When the (331) facet of antifluorite dilithium sulfide [Fm-3m] is calculated with DFT (r2SCAN), the E_surf is 0.5 J/m^2.

We ran r²SCAN+U on Fe6In7GaO21 [P21/m] and found that its magnetic moment per atom is 0.0 μ_B/atom.

We ran r²SCAN+rVV10 on KTaMoO6 [P4bm] and found that its magnetic moment per atom is 0.0 μ_B/atom.

We ran DFT (r2SCAN) on Sr2InAlO5 [I4/mmm] and found that its magnetic moment per atom is 0.0 μ_B/atom.

When LaMoN3 [P31c] is calculated with DFT (r2SCAN), the magnetic moment per atom is 0.0 μ_B/atom.

When CuCdO2 [P4/mmm] is calculated with r²SCAN+U, the maximum on-site magnetic moment is 0.58 Bohr magnetons, the net magnetization is 0.00 T and the ferromagnetic stabilization energy relative to the lowest competing magnetic order is -176 meV per magnetic atom.

We ran r²SCAN+rVV10 on dimolybdenum pentasulfide [C2] and found that its magnetic moment per atom is 0.0 μ_B/atom.

When Ti3B [Cmcm] is calculated with DFT (r2SCAN), the enthalpy of formation is -0.4 eV atom⁻¹.

We ran DFT (r2SCAN) on the (100) facet of Ba4TiAs4 [P-43n] and found that its E_surf is 0.7 J/m^2.

We ran r²SCAN+rVV10 on Co3TiS5 [P21/c] (treated as non-magnetic) and found that its average volume per atom is 14 Å^3/atom.

When Fe2PdS4 [P21/c] is calculated with r²SCAN+rVV10, the average volume per atom is 19 Å^3/atom.

We ran DFT (r2SCAN) on aluminium trifluoride [I4132] and found that its average volume per atom is 16 Å^3/atom. When AlF3 (R-3c) is measured, the volume is 10.92 Å³/atom (diffraction).

When Re2Ru3Os2Ir5 [Amm2] is calculated with DFT (r2SCAN), the shear modulus is 225 GPa and the elastic modulus (E) is 564 GPa.

We ran r²SCAN+rVV10 on CrPoI [F-43m] and found that its maximum on-site magnetic moment is 3.43 Bohr magnetons, its net magnetization is 0.00 T and its ferromagnetic stabilization energy relative to the lowest competing magnetic order is -35 meV per magnetic atom.

We ran DFT (r2SCAN) on GaCl3 [R-3c] and found that its magnetic moment per atom is 0.0 μ_B/atom.

When AuIn3As2Te2 [P-42m] is calculated with DFT (r2SCAN), the average volume per atom is 32 Å^3/atom.